Simulation summary

When tetragonal GdMnSi in P4/nmm, tetragonal is calculated with DFT-r2SCAN, the largest atomic moment is 7.28 μB and the size of the spin polarisation at Fermi level is 0.0 %.
We ran DFT-r2SCAN on cubic Fe₂SiS₄ in Fd3̄m, cubic (remark: the magnetic order is undecided) and found that its largest atomic moment is 3.38 μB and its magnetisation is 0.00 T.
Experiment gives MnAuSn (F-43m) an ordered moment of 3.8 μB (for Mn) and a saturation moment per atom of 1.267 μB (saturation magnetisation). When cubic MnAuSn in F4̄3m, cubic is calculated with DFT-r2SCAN, the largest atomic moment is 4.25 μB, the magnetisation is 0.77 T, the size of the spin polarisation at Fermi level is 25 % and the lead of parallel spins over the best other order is 114 meV per magnetic atom.
We ran DFT-PBE on tetragonal Mn₂IrPd in P4/mmm, tetragonal and found that its largest atomic moment is 3.33 μB, its magnetisation is 0.00 T, its size of the spin polarisation at Fermi level is 0.0 % and its lead of parallel spins over the best other order is -326 meV per magnetic atom.